Benchmark for PbBi2Te4 (R-3m)

### Band gap
| source | value | notes |
|---|---|---|
| HSE06+D3 | 0.77 eV | calculated |
| expt. | 0.23 eV | an indirect gap, at 17 K, by angle-resolved photoemission, on a single crystal |

### Density
| source | value | notes |
|---|---|---|
| HSE06+D3 | 8.28 g/cm³ | calculated |
| expt. | 7.92 g/cm³ | trigonal |
| expt. | 7.93 g/cm³ | trigonal, X-ray density |

### Formation energy
| source | value | notes |
|---|---|---|
| HSE06+D3 | -0.307 eV/atom | calculated |
| expt. | -168.5 kJ/mol, or -0.2495 eV/atom | formation enthalpy, 298 K |
| expt. | -150 kJ/mol, or -0.222 eV/atom | formation enthalpy |